Calculated properties

Within HSEsol, rock-salt CsH (Fm-3m) is found to have a formation energy of -0.22 eV/atom. When it is measured, the formation enthalpy is -49.9 kJ/mol, or -0.259 eV/atom (NaCl type, 298 K). triclinic ruthenium tetraphosphide was studied in revPBE+D3, where its lattice constant a equals 4.660 Å, its lattice constant b equals 7.076 Å, its lattice constant c equals 7.444 Å, its cell angle α equals 111.16 degrees, its cell angle β equals 90.35 degrees and its cell angle γ equals 100.47 degrees. Experimentally, RuP4 (P-1) has a = 4.713 Å (diffraction, on the paper's own axes).